compound & symmetry & case & theory & remark & result & experiment \\
\hline
CuHgAs & #186 & - & HSE06 hybrid DFT & doubtful: it relaxed to a cell whose proportions differ from the given one's by over 8%; without LO-TO splitting & highest phonon wavenumber at q = 0 (without LO–TO splitting) 189 cm⁻¹ & - \\
MgCd2S3 & P-3m1 & +1.5% biaxial strain in the (0001) plane & RS-DDH & - & theoretical VBM–CBM gap 1.96 eV & - \\
HfAu2 & #191 & - & PET-OMat-S (machine-learned potential) & without LO-TO splitting & highest phonon wavenumber at q = 0 (without LO–TO splitting) 155 cm⁻¹ & - \\
Sc3In2N5 & #12 & - & DFT (PBEsol) & - & a-axis lattice constant 10.57 Å; length of lattice vector b 3.229 Å; unit-cell parameter c 7.876 Å; D_calc 6.160 g cm⁻³; mean distance to the closest neighbouring atom 2.231 Å; interaxial angle β in the conventional cell 119.4 deg & - \\
Ba4BiTe2Br & I4/mmm & on the lattice of Sr4BiTe2Br & PET-OMat-S (machine-learned potential) & - & lowest optical phonon frequency at Γ (imaginary shown as negative) 34.87 cm⁻¹ & - \\
Ti3ZnAlIn & I4/mmm & - & SevenNet-l3i5 (machine-learned potential) & - & V/N 17.0 Å^3/atom & - \\
AlB2-type TiB2 & #191 & (10-10) biaxial strain, ε = +1.2% & PET-MAD-S 1.6 (machine-learned potential) & - & V/N 8.7 Å^3/atom & unstrained TiB2 (P6/mmm): volume 8.55 Å³/atom (diffraction) \\
Na2LiInBr2Cl4 & #1 & - & HSE06 hybrid DFT & - & theoretical VBM–CBM gap 4.64 eV & - \\
ScGaAlN3 & I4mm & - & DFT (PBEsol) & - & V/N 9.8 Å^3/atom & - \\
scheelite-type SrWO4 & - & uniaxially strained by +1.5% along [110] & HISS & - & theoretical VBM–CBM gap 6.82 eV & - \\
In2GeTe & #122 & - & SG4 & - & lowest optical phonon frequency at Γ (imaginary shown as negative) 34.39 cm⁻¹ & - \\
Al2TeSe & #160 & keeping the Ga2TeSe lattice & r2SCAN+D3(BJ) & - & mean distance to the closest neighbouring atom 2.541 Å; ⟨dNN⟩ (Al site, 4-fold coordination) 2.557 Å & - \\
CuAgCl2 & #115 & - & DFT-LDA & - & V/N 20.8 Å^3/atom & - \\
hcp Ru & - & - & PET-MAD-S 1.6 (machine-learned potential) & - & V/N 13.5 Å^3/atom & volume 13.57 Å³/atom (diffraction) \\
H5NI2 & #44 & - & rVV10 & - & hole effective mass mh* harmonically averaged over directions 1.104 mₑ; Hill shear modulus 4.37 GPa; aggregate Young's modulus Y (VRH) 11.78 GPa; ν (Hill average) 0.348 & - \\
CuSbS & #31 & - & DFT-LDA & without LO-TO splitting & highest phonon wavenumber at q = 0 (without LO–TO splitting) 319 cm⁻¹ & - \\